Simulation summary

Calculations on the zeta-Fe2N-type divanadium carbide(102) surface with LDA yield a surface energy of 3.60 J/m2.
With r2SCAN, we obtain for the tetragonal Nd3Si6N11(101) surface in P4bm a surface energy of 2.17 J/m2.
Calculations on TcGa31Sb8As24 in R3m with r2SCANh yield a mass density of 5.43 g/cm3 and a formation energy with respect to competing phases of 58 meV/atom.
With r2SCAN, we obtain for the cubic CsGaO2(100) surface in Fd-3m (remark: perhaps lowered by a distortion) a surface energy of 0.78 J/m2.
Calculations on pyrochlore La2Hf2O7 in Fd-3m with the study of doping limits (r2SCAN, against HSE06's band edges) yield an n-type dopability limit below the conduction-band minimum (CBM) of 0.80 eV and a VBM-referenced Fermi energy at the hole-doping limit of 1.18 eV.
Calculations on the orthorhombic WNi2(015) surface in Immm (nonmagnetic calculation) with r2SCAN yield a surface energy of 3.10 J/m2.
With r2SCAN, we obtain for tetragonal CaV3O6 in P42/nmc a resistivity–mean free path product of 49.1 10⁻¹⁶ Ω m², a best-axis resistivity scaling figure of merit ρ_0 × λ of 37.3 10⁻¹⁶ Ω m², a resistivity–mean free path product along the least favorable axis of 133.7 10⁻¹⁶ Ω m² and a current spin polarisation (positive for majority spin) of 100 %.
Calculations on rhombohedral Ga3O3(PO4) in R3m with r2SCAN+rVV10 yield a K_0 of 177 GPa.
Calculations on an interstitial Ta atom in monoclinic Y2MoO6 with the study of a defect (r2SCAN, against HSE06's band edges, with one trapped carrier's self-interaction removed) yield a defect formation energy (DFE) with E_F at the center of the band gap, under defect-favoring growth conditions of 1.48 eV and a ΔE_f of the interstitial (E_F at mid-gap, μ of the pure element) of -3.25 eV.
With r2SCAN+rVV10, we obtain for the pyrite-type CdSe2(511) surface a surface energy of 0.53 J/m2.
Calculations on orthorhombic BaIrO2 in Cmcm with r2SCAN yield a formation energy of -1.76 eV/atom.
When Mg2Ni (P6222) is measured, the volume is 17.25 Å³/atom (diffraction). Calculations on hexagonal Mg2Ni in P6222 with r2SCAN yield a volume of 16.7 Å³ per atom.
Calculations on the tetragonal Mn5B3(110) surface in I4/mcm with r2SCAN (remark: on the B side of (110), O next to Mn, H to B and Mn) yield a final-state energy for H2O dissociation onto adjacent sites (r2SCAN) of -0.89 eV.
With r2SCAN, we obtain for cubic MgZr63 in Im-3m a mass density of 6.48 g/cm3, a formation energy with respect to competing phases of 119 meV/atom, a cohesion energy of 5.51 eV/atom and a density of states at the Fermi level of 1.49 per eV per atom.
Calculations on cubic Mg6VO8 in Fm-3m with r2SCAN+U yield a formation energy of -2.92 eV/atom.
With r2SCAN, we obtain for tetragonal Tm2Mg3Ru in P4/mmm (remark: 4f moments left out) a magnetization M of 0.00 Bohr magnetons per atom.
With vdW-DF3-opt2, we obtain for trigonal Cs2SnAs2Se6 in P-3 a volume of 32.2 Å³ per atom.
Calculations on the tetragonal Ta11V4(110) surface in P42/mnm with r2SCAN yield an E_vac − E_F of 4.11 eV.
Calculations on LaRuSi3 in I4mm with r2SCAN+rVV10 yield a shear modulus of 67 GPa and a modulus of elasticity of 171 GPa.
Calculations on Bi16O25 in I-42m with r2SCAN yield a volume of 16.6 Å³ per atom.
With r2SCAN, we obtain for tetragonal ordered Mg0.2Cd0.8S in I-4 a volume of 24.8 Å³ per atom.
Calculations on hexagonal TbPt2In in P63/mmc with r2SCAN yield a shear modulus of 41 GPa and a modulus of elasticity of 113 GPa.
With r2SCAN, we obtain for orthorhombic LiNb8O14 in Pmc21 (remark: the magnetic order is undecided) a magnetization M of 0.04 Bohr magnetons per atom.
With r2SCAN+rVV10, we obtain for the rhombohedral Sb3AsTe3(0001) surface in R-3m an E_vac − E_F of 4.31 eV.